DFT results

HgNa2O2 in I4/mmm, (001) in-plane biaxial strain of +1.6% by PBE (remark: without LO-TO splitting) -> highest optical phonon frequency at Γ 600 cm⁻¹
Si2Ge2C in Cm by PET-OMAD-S (machine-learned potential) (remark: without LO-TO splitting) -> highest optical phonon frequency at Γ 657 cm⁻¹
AlInPAs in P3m1 by PET-OMAD-S (machine-learned potential) (remark: without LO-TO splitting) -> highest optical phonon frequency at Γ 378 cm⁻¹
cubic diamond (carbon), biaxially strained by +1% in the (111) plane, cell otherwise fixed by PET-OMat-S (machine-learned potential) (remark: without LO-TO splitting) -> highest optical phonon frequency at Γ 1242 cm⁻¹ [expt.: unstrained C (diamond, Fd-3m): highest zone-centre phonon 1332 cm⁻¹ (single crystal, Raman)]
ScCsF4 in I-4m2 by PBEsol (remark: doubtful; without LO-TO splitting) -> highest optical phonon frequency at Γ 582 cm⁻¹
Nb2CaBaO6 in P4/mmm by PBE (remark: without LO-TO splitting) -> highest optical phonon frequency at Γ 651 cm⁻¹
K4ZnP2 in R-3m by SevenNet-l3i5 (machine-learned potential) (remark: without LO-TO splitting) -> highest optical phonon frequency at Γ 345 cm⁻¹ [expt.: highest zone-centre phonon 415 cm⁻¹ (powder, far-infrared absorption)]
InBAsSb in R3m by PET-OMAD-S (machine-learned potential) (remark: without LO-TO splitting) -> highest optical phonon frequency at Γ 587 cm⁻¹